Simulation summary

TaV₂O₆N [Pa3̄], window: 700 1400 by r2SCAN → dominant Raman peak position (700–1400 cm⁻¹ window) 729 cm⁻¹, Raman scattering efficiency of the strongest peak in the 700–1400 cm⁻¹ range 1136.5 10⁻⁹ per cm and steradian, total Raman scattering efficiency in the 700–1400 cm⁻¹ range (excluding LO modes) 1267.8 10⁻⁹ per cm and steradian, integrated intensity of the strongest Raman peak between 700 and 1400 cm⁻¹ relative to the whole spectrum 55 %, highest Γ-point phonon frequency without LO–TO splitting 1109 cm⁻¹
TiV2O7 [Pa-3], window: 700 1400 by r2SCAN → dominant Raman peak position (700–1400 cm⁻¹ window) 744 cm⁻¹, Raman scattering efficiency of the strongest peak in the 700–1400 cm⁻¹ range 2310.3 10⁻⁹ per cm and steradian, total Raman scattering efficiency in the 700–1400 cm⁻¹ range (excluding LO modes) 2939.3 10⁻⁹ per cm and steradian, integrated intensity of the strongest Raman peak between 700 and 1400 cm⁻¹ relative to the whole spectrum 55 %, highest Γ-point phonon frequency without LO–TO splitting 1050 cm⁻¹
cubic zirconium vanadate [Pa3̄], window: 700 1400 by r2SCAN → dominant Raman peak position (700–1400 cm⁻¹ window) 795 cm⁻¹, Raman scattering efficiency of the strongest peak in the 700–1400 cm⁻¹ range 933.3 10⁻⁹ per cm and steradian, total Raman scattering efficiency in the 700–1400 cm⁻¹ range (excluding LO modes) 1374.0 10⁻⁹ per cm and steradian, integrated intensity of the strongest Raman peak between 700 and 1400 cm⁻¹ relative to the whole spectrum 52 %, highest Γ-point phonon frequency without LO–TO splitting 1046 cm⁻¹ [lab value: highest zone-centre phonon 1023 cm⁻¹ (powder, 295 K, Raman)]
aluminum molybdate [R3̄], window: 700 1400 by r2SCAN → dominant Raman peak position (700–1400 cm⁻¹ window) 1012 cm⁻¹, Raman scattering efficiency of the strongest peak in the 700–1400 cm⁻¹ range 172.0 10⁻⁹ per cm and steradian, total Raman scattering efficiency in the 700–1400 cm⁻¹ range (excluding LO modes) 302.4 10⁻⁹ per cm and steradian, integrated intensity of the strongest Raman peak between 700 and 1400 cm⁻¹ relative to the whole spectrum 29 %, highest Γ-point phonon frequency without LO–TO splitting 1044 cm⁻¹